Within DFT (r2SCAN), TlAgCdS2 (P2/c) (with the lattice vectors of KAgCdS2) is found to have a hole mass (harmonic mean over directions) of 0.948 m_e.

Ca2UCdO6 (Fm-3m) was studied in hybrid DFT (HSE06), where its volume equals 15 Å³/atom.

Within rev-vdW-DF2, MnC2N2S2 (C2/m) (↑↑↓) is found to have a mean distance to the nearest neighbour of 1.430 Å.

Cu7Sn3 (C2/m) (-1.5% uniaxial strain along [001]) was studied in PET-OMat-S (machine-learned potential), where its energy relative to the unstrained cell equals 0.399 meV/atom and its uniaxial stress, positive in tension equals -0.594 GPa.

Within SCAN, BaCrPO6 (P312) (with the lattice vectors of BaMoPO6) is found to have a net moment of 0.1 μB/atom.

Ga2Ge2Te7 (C2/m) (on the lattice of Sc2Ge2Te7) was studied in DFT (PBEsol), where its mean distance to the nearest neighbour equals 2.672 Å and its mean distance from the Ga site to its 6 nearest neighbours equals 2.906 Å.

Within rev-vdW-DF2, HfZr2Se6 (P-31c) (+1% biaxial strain in the (0001) plane) is found to have an energy relative to the unstrained cell of 1.932 meV/atom and a mean in-plane stress, positive in tension of 1.269 GPa.

Within TASK, CO2 (Pa-3) (at 1.5 GPa) (remark: doubtful) is found to have a mean electron mass of 6.41 m_e.

CS14 (R-3m) was studied in PBEsol+D3, where its volume equals 24 Å³/atom. In experiments on it, the volume is 25.30 Å³/atom (diffraction).

Nb2MoAl (Fm-3m) was studied in DFT (r2SCAN), where its volume equals 17 Å³/atom.

C2H12F6N2Si (C2/c) was studied in evGW0@r²SCAN, where its theoretical smallest direct gap equals 11.81 eV.

Within PET-OMat-S (machine-learned potential), MgCr3VTe8 (R3m) is found to have a bulk modulus of 34 GPa.